First-principles data

| Formula | Space group | Case | Method | Remark | Result | experiment |
|---|---|---|---|---|---|---|
| Sn2PbBaO6 | I4mm | on the lattice of BaPbTi2O6 | HSE06 hybrid DFT | - | computed direct gap Eg,dir 4.283 eV | - |
| CaRb2H4 | I4/mmm | -1% biaxial strain in the (110) plane | DFT (PBEsol) | - | harmonic mean of the directional hole effective masses 1.320 mₑ; strain energy per atom 0.657 meV/atom; average in-plane stress (tensile positive) -0.437 GPa | - |
| Ag3AsS3 | R3c | - | DFT-LDA | - | computed direct gap Eg,dir 1.329 eV | smallest direct gap 2.17 eV (optical absorption) |
| vanadium pentoxide | P-1 | - | PET-OMAD-S+D3(BJ) (machine-learned potential) | - | VRH shear modulus G 26.50 GPa; Hill-averaged Young's modulus 70.97 GPa; ΔE (vs. Pmmn phase) 31.79 meV/atom | - |
| B2 AuLu | - | +3% biaxial strain in the (001) plane | r2SCAN meta-GGA | - | D_calc 13.93 g/cm^3; average nearest-neighbour interatomic distance 3.068 angstrom; smallest first-neighbour distance of lutetium 3.068 angstrom; first-shell Lu bond distance (max.) 3.068 angstrom; strain component in the direction normal to (001) -3.263 % | - |
| Al2RhLi | Fm-3m | - | PET-OMat-S (machine-learned potential) | - | frequency of the lowest Γ-point optical mode (negative values denote imaginary frequencies) 200.3 cm^-1 | - |
| Nb2TaC3 | P-3m1 | +1.6% biaxial strain in the (0001) plane | LAK | - | density of states N(E) averaged over approximately EF ± 0.2 eV 0.332 states/eV per atom | - |
| Mo2Nb2S5Se3 | P3m1 | +2.4% biaxial strain in the (0001) plane, other dimensions held | r2SCAN+D3(BJ) | - | strain energy per atom 16.03 meV/atom; average in-plane stress (tensile positive) 5.440 GPa | - |
| YGe2TaO6 | Fm-3m | - | DFT-LDA | - | D_calc 6.277 g/cm^3; average nearest-neighbour interatomic distance 2.149 angstrom; unit-cell parameter a 8.147 angstrom; average Y-site bond length (6 nearest neighbors) 2.132 angstrom | - |
| BaPbZr2O6 | Pmm2 | - | HSE06 hybrid DFT | - | computed bandgap energy 4.87 eV | - |
| SrBaRhO4 | I4mm | - | r2SCAN meta-GGA | doubtful | density of states N(E) averaged over approximately EF ± 0.2 eV 0.352 states/eV per atom; spin polarization around the Fermi energy -82.70 %; largest local spin magnetic moment μ_spin 0.676 μB | - |
| Ga3InAs4 | Amm2 | +3% biaxial strain in the (001) plane | DFT (PBEsol) | without LO-TO splitting | highest Γ-point phonon frequency 239 cm^-1 | - |